Q: What does GGA-PBEsol give for Mg2WB6 in P6/mmm (+2% biaxial strain in the (0001) plane, other dimensions held)?
A: The density of states within about 0.2 eV of the Fermi level is 0.262 states/eV per atom and the mean in-plane stress, positive in tension is 11.38 GPa.

Task: estimate the HSE06@PBE result for Pb2AsNbO6 in Amm2.
Answer: calculated band gap 2.55 eV

Task: estimate the r²SCAN result for TaMoPt$_{4}$Si$_{6}$ in Pm (+1.6% axial strain in the [001] direction).
Answer: calculated band gap 0.00 eV

Q: What does GGA-PBE give for Ge$_{3}$Si$_{3}$N$_{8}$ in R3 (remark: doubtful: it includes the strain energy of another functional's geometry)?
A: The formation energy is -0.43 eV per atom.

Q: What does GGA-PBE give for WSiC$_{2}$ in P6$_{3}$mc (-3% (0001) biaxial strain, out-of-plane dimension fixed)?
A: The mean distance to the nearest neighbour is 1.900 Å, the shortest distance from Si to its first shell of neighbours is 1.833 Å and the longest distance from Si to its first shell of neighbours is 1.922 Å.

Task: estimate the PBEsol+U result for CrTaO$_{4}$ in Cmmm (-1% (001) biaxial strain).
Answer: net magnetic moment 0.50 μB per atom

Q: What does optB88-vdW give for CuAu-type CuInSe$_{2}$ (+2% axial strain in the [001] direction) (remark: without LO-TO splitting)?
A: The highest zone-center phonon frequency is 201 cm⁻¹.
In experiments on unstrained CuInSe2 (I-42d), the highest zone-centre phonon is 212 cm⁻¹ (unpolarised far-infrared reflectivity).

Task: estimate the BLYP result for Ru$_{2}$FeSi in Fm-3m.
Answer: volume 13.5 Å³ per atom

Task: estimate the r²SCAN result for KCrS2 in R-3m (-3.6% biaxial strain in the (0001) plane, other dimensions held).
Answer: largest spin moment on one atom 3.031 μB, energy relative to the unstrained cell 28.56 meV/atom and mean in-plane stress, positive in tension -6.613 GPa
As measured, unstrained KCrS2 (R-3m) has an ordered moment of 3.04 μB (for Cr, powder neutron diffraction).

Task: estimate the GGA-PBEsol result for Pt$_{3}$NiGe$_{2}$Si$_{2}$ in Pm (+4.5% shear deformation between [010] and [100]).
Answer: calculated band gap 0.00 eV

Task: estimate the PBE+D3(BJ) result for Mg$_{2}$Br$_{3}$I in P3m1 (-1.5% axial strain in the [11-20] direction).
Answer: energy relative to the unstrained cell 1.144 meV/atom and uniaxial stress, positive in tension -0.832 GPa

Q: What does HSE06@PBE give for LuBiAl$_{2}$O$_{6}$ in R3 (-2.4% (0001) biaxial strain)?
A: The calculated band gap is 4.39 eV.

Q: What does MACE-MPA-0 (machine-learned potential) give for CuS in P4$_{2}$/mmc?
A: The shear modulus (Hill average) is 8.47 GPa, the Young's modulus (Hill average) is 24.44 GPa, the elastic constant C11 is 97.61 GPa, the elastic constant C12 is 29.72 GPa, the elastic constant C13 is 73.01 GPa and the elastic constant C33 is 174.1 GPa.

Task: estimate the PBE+D3(BJ) result for ScSbSe2Te in R3m.
Answer: formation energy -0.81 eV per atom

Task: estimate the GGA-PBEsol result for C15 HfZn2 in Fd-3m.
Answer: density 10.84 g/cm³, mean distance to the nearest neighbour 2.706 Å, lattice constant a 7.236 Å and mean distance from the Hf site to its 16 nearest neighbours 3.033 Å
In experiments on HfZn2 (Fd-3m), a = 7.32 Å (diffraction).

Q: What does revPBE give for ScAlN$_{2}$ in P4/mmm?
A: The volume is 10.2 Å³ per atom.